{"formula": "double perovskite AuAgCs₂Cl₆", "sg": "I4/mmm", "case": "+1.6% uniaxial strain along [001]", "xc": "PBEsol", "V/N [A^3/atom]": 28.8, "measured": "unstrained AuAgCs2Cl6 (I4/mmm): volume 29.98 Å³/atom (diffraction)"}
{"formula": "In₅Ni₂Zr", "sg": "I4/mmm", "xc": "PBEsol", "V/N [A^3/atom]": 18.3}
{"formula": "C₃H₅AuClN", "sg": "P2₁/m", "xc": "rVV10", "V/N [A^3/atom]": 12.1}
{"formula": "zirconium titanate (ZrTiO₄)", "sg": "P4̄2₁m", "case": "-1% uniaxial strain along [001]", "xc": "PET-OMat-S (machine-learned potential)", "V/N [A^3/atom]": 11.8}
{"formula": "Al₂MgSe₄", "sg": "P4̄2m", "case": "P222 order", "xc": "PET-OMat-S (machine-learned potential)", "V/N [A^3/atom]": 25.8}
{"formula": "MgAs₂O₆", "sg": "P3̄1m", "xc": "r²SCAN", "V/N [A^3/atom]": 9.9}
{"formula": "K₂GeBr₄", "sg": "I4/mmm", "xc": "HSE06", "V/N [A^3/atom]": 35.9}
{"formula": "Cd₈Mg", "sg": "I4/mmm", "xc": "PBEsol", "V/N [A^3/atom]": 20.9}
{"formula": "Sc₂YAs₃", "sg": "I4/mmm", "xc": "SevenNet-l3i5 (machine-learned potential)", "V/N [A^3/atom]": 22.2}
{"formula": "ZnPbS₂", "sg": "I4̄2d", "xc": "HSE06", "remark": "doubtful: it relaxed to a cell whose proportions differ from the given one's by over 8%", "V/N [A^3/atom]": 24.6}
{"formula": "Al₄Ni₂AgIr", "sg": "R3̄m", "xc": "HSE06", "V/N [A^3/atom]": 13.3}
{"formula": "Sc4STe5", "sg": "C2/m", "xc": "r²SCAN", "V/N [A^3/atom]": 28.2}
{"formula": "CoIn2", "sg": "Fddd", "xc": "PET-OMat-S (machine-learned potential)", "V/N [A^3/atom]": 18.7, "measured": "volume 18.46 Å³/atom (diffraction)"}
{"formula": "TaRuAgAl", "sg": "F-43m", "xc": "MACE-MPA-0 (machine-learned potential)", "V/N [A^3/atom]": 15.8}
{"formula": "C₃I₃N₃", "sg": "R3̄c", "case": "at 1.5 GPa", "xc": "HSE06+D3", "V/N [A^3/atom]": 20.6}
{"formula": "BiScSe₃", "sg": "P1̄", "xc": "SevenNet-l3i5 (machine-learned potential)", "V/N [A^3/atom]": 29.0}
{"formula": "Be₂Hg₃S₅", "sg": "R3m", "xc": "MACE-MPA-0+D3(BJ) (machine-learned potential)", "V/N [A^3/atom]": 20.5}
{"formula": "Co3Ni4", "sg": "I4/mmm", "case": "at 4 GPa", "xc": "PBEsol", "V/N [A^3/atom]": 10.2}
{"formula": "AlGaSb₂", "sg": "Cm", "xc": "MACE-MPA-0 (machine-learned potential)", "V/N [A^3/atom]": 29.8}
{"formula": "RuCr₃Ta₂", "sg": "R3̄m", "xc": "MS0", "V/N [A^3/atom]": 13.8}
{"formula": "Sr₂GeF₈", "sg": "C2/m", "xc": "PET-MAD-S 1.6 (machine-learned potential)", "V/N [A^3/atom]": 14.8}
{"formula": "FePdS2", "sg": "P-6m2", "case": "at 8 GPa", "xc": "HSE06", "remark": "doubtful", "V/N [A^3/atom]": 15.2}
{"formula": "anti-rutile dititanium nitride", "case": "-1.2% biaxial strain in the (110) plane", "xc": "PBEsol", "V/N [A^3/atom]": 11.8, "measured": "unstrained Ti2N (P42/mnm): volume 12.37 Å³/atom (diffraction)"}
{"formula": "NpOSe", "sg": "P4/nmm", "case": "+2.4% uniaxial strain along [100]", "xc": "MACE-MPA-0 (machine-learned potential)", "V/N [A^3/atom]": 17.6, "measured": "unstrained NpOSe (P4/nmm): volume 17.31 Å³/atom (100 K, diffraction)"}
{"formula": "InBPSb", "sg": "P3m1", "xc": "MACE-MPA-0 (machine-learned potential)", "V/N [A^3/atom]": 22.4}
{"formula": "dibarium trisilicate (Ba₂Si₃O₈)", "sg": "P2₁", "case": "+1.5% biaxial strain in the (001) plane", "xc": "PBEsol", "V/N [A^3/atom]": 15.8, "measured": "unstrained Ba2Si3O8 (P21): volume 15.67 Å³/atom (diffraction)"}
{"formula": "C₁₂H₁₂CrO₆", "sg": "R3", "case": "at 1.5 GPa", "xc": "HSE06+D3(BJ)", "V/N [A^3/atom]": 9.0, "measured": "C12H12CrO6 (R3) at ambient pressure: volume 10.30 Å³/atom (293 K, diffraction)"}
{"formula": "SrBaSeTe", "sg": "R3m", "xc": "HSE06", "V/N [A^3/atom]": 36.9}
{"formula": "Pt2AgAuGa4", "sg": "Pm", "case": "-1% biaxial strain in the (010) plane", "xc": "PBEsol", "V/N [A^3/atom]": 16.4}
{"formula": "Au₄B", "sg": "R3̄m", "case": "-2.4% biaxial strain in the (0001) plane", "xc": "PET-OMat-S (machine-learned potential)", "V/N [A^3/atom]": 16.6}
{"formula": "NaCl-type strontium oxide", "xc": "rigid-ion Morse (force field)", "V/N [A^3/atom]": 17.0, "measured": "volume 17.18 Å³/atom (diffraction)"}
{"formula": "MnCuSrGe₂", "sg": "I4̄m2", "case": "+3% uniaxial strain along [001]", "xc": "HSE06", "remark": "doubtful", "V/N [A^3/atom]": 20.3}